r2SCAN+rVV10 predicts that Bi<sub>3</sub>GaS<sub>6</sub> in Cmc2<sub>1</sub> has a bulk modulus of 61 GPa.
r2SCAN+rVV10 predicts that Lu<sub>3</sub>As<sub>2</sub>Se in P-3m1 has a bulk modulus of 89 GPa.
Experimentally, La2O3 (P-3m1) has a bulk modulus of 102 GPa (powder, high-pressure X-ray diffraction). r2SCAN+rVV10 predicts that A-type lanthanum oxide has a bulk modulus of 125 GPa.
r2SCAN+rVV10 predicts that HgZn2Se3 in Cc has a bulk modulus of 63 GPa.
r²SCAN gives ordered Zr<sub>0.5</sub>Ti<sub>1.5</sub>As in I4mm a bulk modulus of 143 GPa.
r²SCAN predicts that Fe2Co5 in C2/m has a bulk modulus of 200 GPa.
r²SCAN predicts that Y<sub>2</sub>RhSi<sub>2</sub> in C2/m has a bulk modulus of 110 GPa.
r²SCAN gives CaFe4As3 in Pnma a bulk modulus of 74 GPa.
r²SCAN gives Y<sub>4</sub>N<sub>3</sub>S in R-3m a bulk modulus of 142 GPa.
r²SCAN predicts that Ce<sub>2</sub>OsSi in R3m has a bulk modulus of 97 GPa.
r2SCAN+rVV10 gives PbSn3Te4 in Pm-3m a bulk modulus of 46 GPa.
r²SCAN predicts that Nb5Mo4 in I4/mmm has a bulk modulus of 217 GPa.